First-principles data

1. NbSeS (space group #164), 2/2 superlattice: GFN1-xTB (tight binding) DOS within ~0.4 eV of EF 0.988 states/eV per atom
2. Y4PdPtAl2 (space group Pmm2), 2 + 2 superlattice: PET-OMat-S (machine-learned potential) formation energy -0.74 eV per atom
3. Co4LiGaGe2 (space group P4/nmm), 2 + 2 superlattice: PBEsol+DMFT largest screened d-shell local moment in the paramagnetic phase 0.249 μ_B, largest unscreened (instantaneous) d-shell local moment 1.365 μ_B, quasiparticle mass enhancement 1/Z 1.495
4. NiIrGe2 (space group #14), 2/2 superlattice: DFT (PBEsol) reflectivity R(λ = 589 nm) 50.34 %, refractive index at 589 nm 3.729, k at 589 nm 2.770, refractive index at 193 nm 1.694, k at 193 nm 2.567
5. MnCo2Al (space group #225): PET-OMat-S (machine-learned potential) formation energy -0.38 eV per atom [experiment: MnCo2Al (alloy, Pm-3m): formation enthalpy -110.4 kJ/mol (298 K, high-temperature direct synthesis calorimetry)]
6. In4SeS (space group #38): PET-MAD-S 1.6 (machine-learned potential) V/N 25.9 Å^3/atom
7. TiNi2Pt2 (space group #13), 2/2 superlattice: r2SCAN meta-GGA average nearest-neighbor distance around Ni (CN = 12) 2.668 angstrom, average nearest-neighbor distance around Pt (CN = 12) 2.703 angstrom
8. Fe2ZnSi (space group #123): PET-OMat-S (machine-learned potential) V/N 11.4 Å^3/atom
9. V3Cr3Sn2 (space group #148), 2/2 superlattice: DFT (PBEsol) DOS within ~0.4 eV of EF 0.743 states/eV per atom
10. LiBSe2 (space group #122): MACE-MPA-0 (machine-learned potential) V/N 18.1 Å^3/atom
11. AlTe (space group #194): r²SCAN+D3(BJ)-ATM V/N 24.7 Å^3/atom
12. wurtzite ZnS (space group #186): HSE06 hybrid DFT a-axis length 3.834 angstrom, length of lattice vector c 6.279 angstrom, density 4.049 g/cm3, mean nearest-neighbour (NN) spacing 2.349 angstrom, average nearest-neighbor distance around Zn (CN = 4) 2.350 angstrom [experiment: a = 3.84, c = 6.28 Å (wurtzite), density 4.09 g/cm³ (wurtzite 2H, X-ray density)]
13. Pt4NiCu3 (space group #123): HSE06 hybrid DFT DOS within ~0.4 eV of EF 0.440 states/eV per atom, electron spin polarization in an energy window around EF -11.59 %, highest spin moment of any atom 1.334 μ_B
14. LaMnGa (space group P4/nmm): DFT (PBEsol) formation energy -0.23 eV per atom
15. ScAlTe2 (space group #164), 4/4 superlattice: r²SCAN+D3(BJ)-ATM V/N 25.4 Å^3/atom
16. Mg4RhNiAuAg (space group R3m), 1 + 1 superlattice: DFT (PBEsol) V/N 15.7 Å^3/atom
17. Rb2Pt3Se2S2 (space group Cmmm), 2 + 2 superlattice: PET-OMat-S (machine-learned potential) formation energy -0.69 eV per atom
18. BaC2 (space group #12): r2SCAN meta-GGA formation energy -0.17 eV per atom [experiment: BaC2 (I4/mmm): formation enthalpy -18 kcal/mol (298 K)]
19. Ag2AlGaS4 (space group #82), 1/1 superlattice: SCAN (remark: doubtful: it includes the strain energy of another functional's geometry) formation energy -0.76 eV per atom
20. Pt4CoNi (space group P4/mmm), 1 + 1 superlattice: r2SCAN meta-GGA V/N 13.9 Å^3/atom
21. RhAuCd2In2 (space group #99), 1/1 superlattice: DFT-LDA (remark: doubtful: it includes the strain energy of another functional's geometry) formation energy -0.15 eV per atom
22. TiVMo2Se4Te4 (space group #156), 1/1 superlattice: MVS magnetic moment per atom 0.09 μB per atom
23. K2ZnCdF6 (space group P4/mmm), 1 + 1 superlattice: PBEsol+D3(BJ) (remark: doubtful: it includes the strain energy of another functional's geometry) formation energy -2.48 eV per atom
24. Pt4CuAl3 (space group #47): MACE-MPA-0 (machine-learned potential) Voigt–Reuss–Hill shear modulus 67.88 GPa, Hill-averaged Young's modulus 183.6 GPa, highest Γ-point phonon frequency of the simulation cell 289.4 1/cm, Poisson's ratio (Hill) 0.352, polycrystalline longitudinal sound velocity 4.707 km/s, transverse acoustic velocity vT in polycrystalline form 2.248 km/s